First-principles data

* WC-type NbN (P-6m2): LDA single-crystal elastic constant C33 841.8 GPa, single-crystal elastic constant C44 243.6 GPa, VRH Poisson's ratio 0.227, isotropic aggregate V$_P$ 8.885 km/s, transverse acoustic velocity v$_T$ in polycrystalline form 5.279 km/s, Debye temperature derived from elastic moduli 795.2 K [experimental value: NbN (hexagonal epsilon-NbN, P63/mmc): Poisson's ratio 0.272 (ceramic, 300 K, ultrasonic interferometry), longitudinal speed of sound 8.77 km/s (ceramic, 300 K, ultrasonic interferometry), transverse speed of sound 4.91 km/s (ceramic, 300 K, ultrasonic interferometry); NbN (phase not stated): Debye temperature 309 K]
* RbYS$_2$ (#166), under biaxial strain of -2% in the (0001) plane: PBEsol single-crystal elastic constant C33 93.63 GPa, single-crystal elastic constant C44 29.71 GPa, E(ε) − E(0) 6.864 meV atom⁻¹, mean in-plane normal stress in the tension-positive convention -2.093 GPa, VRH Poisson's ratio 0.255, isotropic aggregate V$_P$ 4.880 km/s